Simulation summary

Q: What does HSE06 give for Pb5S2I6 (C2/m)?
A: The E_f is -0.68 eV/atom.

Task: estimate the optB88-vdW result for RbAuI3 (C2/m).
Answer: E_f -0.70 eV/atom

Task: estimate the r2SCAN+rVV10 result for the Nb-Au compound Nb3Au (Pm-3n).
Answer: magnetic moment per atom 0.15 Bohr magnetons per atom

Q: What does vdW-DF-cx give for gadolinium gallium garnet (Gd3Ga5O12)?
A: The C33 is 267 GPa, the C44 is 82.5 GPa and the C66 is 82.5 GPa.
In the lab, Gd3Ga5O12 (Ia-3d) shows a C44 of 90.4 GPa (garnet, single crystal, 293 K).

Task: estimate the r2SCANh result for chalcopyrite-type zinc tin antimonide.
Answer: E_f -0.14 eV/atom

Task: estimate the r2SCAN+U result for perovskite potassium nickel trifluoride (Pm-3m).
Answer: unit cell dimension a 4.016 Å
Measurements on it find a = 4.012 Å.

Task: estimate the RPBE result for L21 Ru2MnGa.
Answer: cell volume per atom 13.7 Å^3/atom

Task: estimate the r2SCAN result for AlB2-type yttrium disilicide.
Answer: unit cell dimension a 4.066 Å and lattice parameter c 4.002 Å
In experiments on it, a = 3.83, c = 4.14 Å (diffraction).

Q: What does optB86b-vdW give for calcium tungstate (I41/a)?
A: The effective isotropic shear modulus μ is 35.8 GPa, the effective isotropic Young modulus Y is 93.8 GPa, the isotropic Poisson's ratio is 0.310, the C11 is 148 GPa, the C12 is 66.4 GPa and the C13 is 46.8 GPa.
In the lab, it shows a shear modulus of 37 GPa, a Young's modulus of 96 GPa, a Poisson's ratio of 0.299 (tetragonal, 293 K, Hill average of measured adiabatic single-crystal elastic constants), a C11 of 141 GPa (scheelite, single crystal, 298 K), a C12 of 61 GPa (scheelite, single crystal, 298 K) and a C13 of 56.2 GPa (at 300 K).

Task: estimate the revPBE result for the Ce-Pd-Bi compound Ce3Pd3Bi4 (I-43d).
Answer: cell volume per atom 26.0 Å^3/atom

Task: estimate the PBE+D3 result for Ta4AlC3 (P63/mmc).
Answer: effective isotropic shear modulus μ 160 GPa, effective isotropic Young modulus Y 396 GPa, isotropic Poisson's ratio 0.238, C11 480 GPa, C12 136 GPa and C13 149 GPa
When it is measured, the shear modulus is 132 GPa (β, 413 MAX phase), the Young's modulus is 324 GPa (β, 413 MAX phase) and the Poisson's ratio is 0.23 (β).

Task: estimate the LAK result for Nd3Ga3Ge2O10S3 (P-62c).
Answer: E_f -2.40 eV/atom

Q: What does PBE give for γ-nickel?
A: The magnetic moment per atom is 0.64 Bohr magnetons per atom.
Experimentally, it has a saturation moment per atom of 0.606 μB (fcc, 0 K).

Task: estimate the r2SCANh result for T′-Nd2CuO4 (I4/mmm) (remark: 4f moments left out).
Answer: Cu spin magnetic moment ms 0.61 μB
Measurements on Nd2CuO4 (I4/mmm) find an ordered moment of 0.46 μB (for Cu, 80 K, neutron powder diffraction).

Q: What does vdW-DF3-opt2 give for lanthanum iron antimonide (LaFe4Sb12) (Im-3)?
A: The magnetic moment per atom is 0.06 Bohr magnetons per atom.

Task: estimate the BEEF-vdW result for Tl6SI4 (P4/mnc).
Answer: unit cell dimension a 9.771 Å and lattice parameter c 10.116 Å
Measurements on it find a = 9.176, c = 9.588 Å (293 K, diffraction).

Task: estimate the vdW-DF3-opt2 result for orthorhombic chromium arsenide.
Answer: Cr spin magnetic moment ms 1.98 μB and As spin magnetic moment ms 0.01 μB
In the lab, it shows an ordered moment of 1.67 μB (MnP type, for Cr, double helix).

Q: What does MACE-MPA-0 (a learned potential that was trained on PBE), at its own relaxed structure and not DFT's give for LiOH (P4/nmm)?
A: The E_f is -1.52 eV/atom.
When it is measured, the formation enthalpy is -487.2 kJ/mol (tetragonal, 298 K).

Q: What does BLYP give for Cr2O3 (R-3c)?
A: The unit cell dimension a is 5.002 Å and the lattice parameter c is 13.911 Å.
Measurements on Cr2O3 (R-3c) find a = 4.954, c = 13.584 Å (eskolaite, α-Al2O3 type, 299 K, X-ray diffraction).

Q: What does HSE06+D3 give for lime (calcium oxide)?
A: The high-frequency dielectric constant is 3.36.
Experimentally, it has an electronic permittivity of 3.3 (rock-salt).

Q: What does PBEsol give for the Li-Al compound Li3Al2 (R-3m)?
A: The E_f is -0.18 eV/atom.

Task: estimate the r2SCAN+D3 result for Eu2ZnGe2OS6 (P-421m).
Answer: cell volume per atom 22.1 Å^3/atom

Q: What does BEEF-vdW give for iridium disulfide (Pnma)?
A: The theoretical bandgap is 0.50 eV.
Experimentally, IrS2 (Pnma) has an optical gap of 0.9 eV (orthorhombic, polycrystal, p-type).

Q: What does rev-vdW-DF2 give for full-Heusler Fe2VSn?
A: The Fe spin magnetic moment ms is 1.34 μB and the V spin magnetic moment ms is 0.00 μB.